CuPt-ordered InP$_{0.5}$As$_{0.5}$, (0001) biaxial strain, ε = -2%; GGA-PBEsol; a-axis length 4.139 Å; unit cell dimension c 20.95 Å; mass density 5.378 g cm⁻³; average nearest-neighbor distance ⟨d$_{NN}$⟩ 2.548 Å; shortest bond length from In to its first coordination sphere 2.537 Å; maximum first-shell In–neighbour separation r$_{max}$ 2.620 Å
ScTa [P4/mmm]; GGA-PBE (remark: without LO-TO splitting); maximum zone-center phonon frequency (no LO-TO splitting) 137 cm⁻¹
SiO$_2$ (silicon dioxide) [Cc], uniaxial [100] strain of -3%; GGA-PBEsol; volume 15 A^3/atom [experiment: unstrained SiO2 (Cc): volume 14.74 Å³/atom (diffraction)]
HfZrNb$_2$O$_8$ [P2/m], uniaxial [001] strain of +1.6%; GGA-PBE; volume 11 A^3/atom
Ta$_2$WNbSe$_8$ [P3m1]; PBE+D3(BJ); enthalpy of formation -0.7 eV per atom
51R-silicon carbide, under biaxial strain of +1.6% in the (0001) plane, other dimensions fixed; PET-OMat-S (machine-learned potential); energy relative to the unstrained structure 9.288 meV atom⁻¹; average in-plane stress (tensile positive) 8.550 GPa
NiAs-type platinum monobismuthide; GGA-PBEsol; density of states within about 0.2 eV of the Fermi energy 0.463 states/eV per atom; average electron speed at the Fermi level 8.980 10⁵ m/s
CuAl$_4$ [Ccce]; GGA-PBE; calculated band gap E$_g$ 0.0 eV
PdCo$_5$ [P-6m2]; SevenNet-l3i5 (machine-learned potential); volume 12 A^3/atom
GaAlBSb$_3$ [C222$_1$]; GGA-PBE; volume 26 A^3/atom
Ba2ZrNbO6 [P4/mmm]; SevenNet-0 (machine-learned potential); enthalpy of formation -3.0 eV per atom
ordered Hf$_{0.5}$Zr$_{0.5}$O$_2$ [C2/m]; DFT-LDA (remark: doubtful: it includes the strain energy of another functional's geometry); enthalpy of formation -3.8 eV per atom
1T-SnSe2 [P-3m1]; TASK; average electron effective mass 0.37 m_0 [experiment: electron mass 0.4 m_e (trigonal)]
TaNb2VO10 [Pm], at 12 GPa; PBE+U; volume 13 A^3/atom
CoCu [P3m1]; optB88-vdW; net spin moment 0.8 Bohr magnetons per atom
TaMoCuAl$_5$ [P4/mmm], under biaxial strain of -3% in the (001) plane, other dimensions fixed; r²SCAN; density of states within about 0.2 eV of the Fermi energy 0.306 states/eV per atom; energy relative to the unstrained structure 35.79 meV atom⁻¹; average in-plane stress (tensile positive) -13.68 GPa